{"formula": "Cu2Pd8Fe", "sg": "No. 12", "xc": "MACE-MPA-0 (machine-learned potential)", "formation energy per atom [eV/atom]": -0.08}
{"formula": "C4H12Cl6O4Ta2", "sg": "P-1", "xc": "MACE-MPA-0+D3(BJ) (machine-learned potential)", "formation energy per atom [eV/atom]": -1.01}
{"formula": "Pb2Hf2C", "sg": "No. 166", "xc": "rMS-RPBEl", "formation energy per atom [eV/atom]": -0.47}
{"formula": "MnBPb", "sg": "No. 11", "xc": "r²SCAN+rVV10", "remark": "doubtful: it includes the strain energy of another functional's geometry", "formation energy per atom [eV/atom]": 0.19}
{"formula": "TiNbMo14", "sg": "Cmmm", "xc": "PET-MAD-S 1.6 (machine-learned potential)", "formation energy per atom [eV/atom]": -0.06}
{"formula": "SnNaF2Br", "sg": "No. 11", "xc": "HSE06", "formation energy per atom [eV/atom]": -2.10}
{"formula": "Al4Pt2Ru", "sg": "No. 12", "xc": "MS0", "remark": "doubtful: it includes the strain energy of another functional's geometry", "formation energy per atom [eV/atom]": -0.65}
{"formula": "Pb3SnSTe3", "sg": "No. 156", "xc": "PBEsol", "formation energy per atom [eV/atom]": -0.20}
{"formula": "Pt2VTaSe8", "sg": "No. 2", "xc": "rVV10", "formation energy per atom [eV/atom]": -0.43}
{"formula": "bismuth selenoiodide (BiSeI)", "sg": "No. 11", "xc": "r²SCAN+rVV10", "formation energy per atom [eV/atom]": -0.62, "expt.": "BiSeI (Pnma): formation enthalpy -102.7 kJ/mol, or -0.3548 eV/atom (powder, 298 K, EMF of concentration cells)"}
{"formula": "Cu2SnSiP4", "sg": "Aem2", "xc": "N12", "remark": "doubtful: it includes the strain energy of another functional's geometry", "formation energy per atom [eV/atom]": -0.02}
{"formula": "Al8Pt3Pd3", "sg": "No. 10", "xc": "r²SCAN+rVV10", "remark": "doubtful: it includes the strain energy of another functional's geometry", "formation energy per atom [eV/atom]": -0.75}